{"compound": "Ge4 Ni2 Pd1 Ti1", "space_group": "Pm", "method": "MACE-MPA-0 (machine-learned potential)", "atomic volume [Å^3/atom]": 15.3}
{"compound": "ε-FeSi-type nickel monosilicide", "method": "GGA-PBE", "atomic volume [Å^3/atom]": 11.5, "expt.": "NiSi (Pnma): volume = 12.09 Å³/atom (diffraction)"}
{"compound": "Al1 Bi2 Fe1 O6", "space_group": "R3", "system": "+2.25% [0001] uniaxial strain", "method": "MACE-MPA-0 (machine-learned potential)", "remark": "not the ground state", "atomic volume [Å^3/atom]": 12.6}
{"compound": "Ge4SSe3", "space_group": "Pm", "system": "-0.8% biaxial strain in the (001) plane", "method": "rev-vdW-DF2", "atomic volume [Å^3/atom]": 22.7}
{"compound": "P3-sodium cobalt oxide", "method": "MACE-MPA-0 (machine-learned potential)", "atomic volume [Å^3/atom]": 10.1}
{"compound": "LuNi₂ Laves phase", "space_group": "Fd3̄m", "system": "-1.6% [001] uniaxial strain", "method": "PET-OMAD-S (machine-learned potential)", "atomic volume [Å^3/atom]": 14.1, "expt.": "unstrained LuNi2 (Fd-3m): volume = 14.69 Å³/atom (diffraction)"}
{"compound": "ReO3-type molybdic oxide", "space_group": "Pm3̄m", "method": "r2SCAN+SOC", "atomic volume [Å^3/atom]": 13.6, "expt.": "MoO3 (Pnma): volume = 12.69 Å³/atom (diffraction)"}
{"compound": "C1 F1 K1 O3 Sr1", "space_group": "P6̄m2", "system": "+0.75% [0001] uniaxial strain", "method": "GGA-PBE", "atomic volume [Å^3/atom]": 17.0, "expt.": "unstrained C1 F1 K1 O3 Sr1 (P-6m2): volume = 16.07 Å³/atom (293 K, diffraction)"}
{"compound": "Cr1 O6 S1", "space_group": "I4/mmm", "system": "under an applied pressure of 7.5 GPa", "method": "PET-OMAD-S (machine-learned potential)", "atomic volume [Å^3/atom]": 9.7}
{"compound": "Fe1 Ni2 O6 Te1", "space_group": "R3", "system": "(0001)-plane biaxial strain: -2%", "method": "PET-OMat-S (machine-learned potential)", "remark": "not the ground state", "atomic volume [Å^3/atom]": 10.8}
{"compound": "β-NiMn", "method": "SevenNet-l3i5 (machine-learned potential)", "atomic volume [Å^3/atom]": 12.4, "expt.": "volume = 13.23 Å³/atom (diffraction)"}
{"compound": "Mo3 Nb1 S8", "space_group": "Imm2", "system": "(001)-plane biaxial strain: -0.5%", "method": "PBE+D3(BJ)", "atomic volume [Å^3/atom]": 17.3}
{"compound": "CuCr4VS8", "space_group": "F-43m", "system": "-3% biaxial strain in the (001) plane", "method": "GGA-PBE", "remark": "not the ground state", "atomic volume [Å^3/atom]": 17.1}
{"compound": "gallium monoarsenide (GaAs)", "space_group": "P6₃/mmc", "method": "PET-OMAD-S (machine-learned potential)", "atomic volume [Å^3/atom]": 19.0, "expt.": "GaAs (F-43m): volume = 22.59 Å³/atom (diffraction)"}
{"compound": "cubic PbZrO3", "space_group": "Pm-3m", "system": "at 12 GPa", "method": "CHGNet 0.3.0 (machine-learned potential)", "atomic volume [Å^3/atom]": 14.0, "expt.": "PbZrO3 (Pbam) at ambient pressure: volume = 14.27 Å³/atom (100 K, diffraction)"}
{"compound": "Cs1 Pt2 Se3", "space_group": "R3̄m", "system": "(101̄0)-plane biaxial strain: +1%", "method": "DFT-LDA", "atomic volume [Å^3/atom]": 27.3}
{"compound": "tantalum(III) nitride (TaN)", "space_group": "I4₁md", "method": "r²SCAN", "atomic volume [Å^3/atom]": 10.8, "expt.": "TaN (P6/mmm): volume = 11.28 Å³/atom (diffraction)"}
{"compound": "Ca2Mn2N", "space_group": "P4/mmm", "system": "-1% biaxial strain in the (001) plane", "method": "GGA-PBE", "atomic volume [Å^3/atom]": 18.9}
{"compound": "B1 N3 Sc1 Y1", "space_group": "Imm2", "method": "PET-OMat-S (machine-learned potential)", "atomic volume [Å^3/atom]": 12.0}
{"compound": "δ-niobium(III) nitride", "method": "PET-OMat-S (machine-learned potential)", "atomic volume [Å^3/atom]": 11.1, "expt.": "volume = 10.57 Å³/atom (diffraction)"}
{"compound": "C1 Ge5 Si4 Zr2", "space_group": "P3m1", "method": "PET-OMat-S (machine-learned potential)", "atomic volume [Å^3/atom]": 20.3}
{"compound": "Co1 Cu4 Ru1", "space_group": "P4/mmm", "method": "SevenNet-0 (machine-learned potential)", "remark": "doubtful: it relaxed to a cell whose proportions differ from the given one's by over 8%", "atomic volume [Å^3/atom]": 14.7}
{"compound": "copper dioxide (CuO₂)", "space_group": "P4₂/mnm", "method": "MACE-MPA-0 (machine-learned potential)", "atomic volume [Å^3/atom]": 9.7, "expt.": "CuO2 (Fmmm): volume = 18.93 Å³/atom (diffraction)"}
{"compound": "Cr1 Hf1 N2", "space_group": "P6̄m2", "method": "GGA-PBEsol", "atomic volume [Å^3/atom]": 9.8}
{"compound": "Mn1 O4 Ti1", "space_group": "Pmn2₁", "method": "GGA-PBEsol", "remark": "not the ground state", "atomic volume [Å^3/atom]": 10.5}
{"compound": "ordered W₀.₅Mo₀.₅Se₁.₇₅Te₀.₂₅", "space_group": "P3m1", "method": "rev-vdW-DF2", "atomic volume [Å^3/atom]": 21.1}
{"compound": "ordered Ba₀.₅Sr₀.₅ZrO₃", "space_group": "P4/mmm", "method": "GGA-PBEsol", "atomic volume [Å^3/atom]": 14.4}
{"compound": "ordered CdS₀.₅Te₀.₅", "space_group": "R3̄m", "method": "PET-OMat-S (machine-learned potential)", "atomic volume [Å^3/atom]": 24.8}
{"compound": "ordered Sn₀.₅Si₀.₅O₂", "space_group": "I4₁md", "method": "SevenNet-0+D3(BJ) (machine-learned potential)", "atomic volume [Å^3/atom]": 10.1}
{"compound": "hexagonal tungstic oxide", "space_group": "P6/mmm", "system": "+0.5% [112̄0] uniaxial strain", "method": "MACE-MPA-0 (machine-learned potential)", "atomic volume [Å^3/atom]": 15.8, "expt.": "unstrained WO3 (P6/mmm): volume = 14.99 Å³/atom (diffraction)"}
{"compound": "Mo1 Se1 Te1", "space_group": "P6̄m2", "method": "rev-vdW-DF2", "atomic volume [Å^3/atom]": 22.8}
{"compound": "Nb2TaVO8", "space_group": "Cmm2", "method": "PET-OMat-S (machine-learned potential)", "remark": "not the ground state", "atomic volume [Å^3/atom]": 12.1}